DFT results

MS2 gives TeZn (space group F-43m, #216) (+0.75% (111) biaxial strain) a calculated smallest direct gap of 1.510 eV. Measurements on unstrained TeZn (F-43m) find a band gap of 2.28 eV (298 K).
hybrid DFT (HSE06) gives ordered BaS0.5Se0.5 (space group R-3m, #166) a calculated smallest direct gap of 3.163 eV.
hybrid DFT (HSE06) gives zincblende GaSb (space group F-43m, #216) (+2.4% (111) biaxial strain) a calculated smallest direct gap of 0.364 eV. Experimentally, unstrained GaSb (zinc blende, F-43m) has a band gap of 0.72 eV (300 K, optical absorption).
hybrid DFT (HSE06) gives HgPb3Se3Te (space group R3m, #160) (at a pressure of 6 GPa) (remark: doubtful) a calculated smallest direct gap of 0.441 eV.
EV93 predicts that Cd2HgSeTe2 (space group P3m1, #156) has a calculated smallest direct gap of 0.415 eV.
rev-vdW-DF2 predicts that Ti2Sn2PtS10 (space group P-3m1) (on the lattice of Zr2Sn2PtS10) has a calculated smallest direct gap of 0.326 eV.
hybrid DFT (HSE06) gives KNa3Pt2H4 (space group P-4m2) a calculated smallest direct gap of 2.093 eV.
hybrid DFT (HSE06) predicts that ordered CuIn0.5Ga0.5S2 (space group I-4, #82) (+0.75% [110] uniaxial strain) has a calculated smallest direct gap of 1.697 eV, an energy relative to the unstrained cell of 0.303 meV/atom and a uniaxial stress, positive in tension of 0.631 GPa.
LDA (VWN) predicts that HfN2OZr (space group I4mm, #107) (at a pressure of 9 GPa) has a calculated smallest direct gap of 2.015 eV.
DFT (r2SCAN) predicts that Sc2O2Se (space group P-3m1) has a calculated smallest direct gap of 2.446 eV.
PBE0@PBE gives zincblende AlAs (space group F-43m, #216) (at a pressure of 4.5 GPa) a calculated smallest direct gap of 3.935 eV. As measured, AlAs (zincblende, F-43m) at ambient pressure has a smallest direct gap of 3.03 eV (300 K, excitonic gap, high impurity content, photoluminescence).
DSH gives BaZn2O3 (space group Immm) a calculated smallest direct gap of 4.563 eV.
HSE06+D3 predicts that Cl2HLa (space group R3m, #160) has a calculated smallest direct gap of 5.768 eV.
TM gives wurtzite AlSb (space group P63mc, #186) a calculated smallest direct gap of 1.191 eV. When AlSb (F-43m) is measured, the smallest direct gap is 2.21 eV (298 K).
rVV10 gives InPS3 (space group Cmc21, #36) a calculated smallest direct gap of 0.866 eV.
hybrid DFT (HSE06) predicts that AgHfNbO5 (space group C2/c, #15) has a calculated smallest direct gap of 4.027 eV.
RS-DDH gives ordered AlP0.75As0.25 (space group R3m, #160) (-1.5% (0001) biaxial strain, out-of-plane dimension fixed) a calculated smallest direct gap of 3.010 eV.
LMBJ gives ordered In0.4Ga0.6N (space group I-4m2, #119) a calculated smallest direct gap of 1.654 eV. Experimentally, In0.4Ga0.6N (alloy, P63mc) has a band gap of 2.05 eV (film, optical transmission).
vdW-DF-cx predicts that AgAsO4Sr (space group Cmcm, #63) (in the unit cell of CaAgAsO4) has a calculated smallest direct gap of 2.146 eV.
hybrid DFT (HSE06) gives ordered Sc0.5In0.5N (space group Pmmn, #59) (-3% [001] uniaxial strain) a calculated smallest direct gap of 3.443 eV.
rVV10 gives Sc2Se2Te (space group R3m) a calculated smallest direct gap of 1.067 eV.
hybrid DFT (HSE06) gives ordered CdS0.5Te0.5 (space group R3m, #160) a calculated smallest direct gap of 0.867 eV.
rSCAN predicts that NaBa2SbO (space group P4/mmm) (remark: doubtful: the gap is so narrow that the bands may be crossed or inverted) has a calculated smallest direct gap of 0.100 eV.
LDA (VWN) predicts that GePdS4 (space group P2/m, #10) (in the unit cell of PdGeSe4) has a calculated smallest direct gap of 0.710 eV.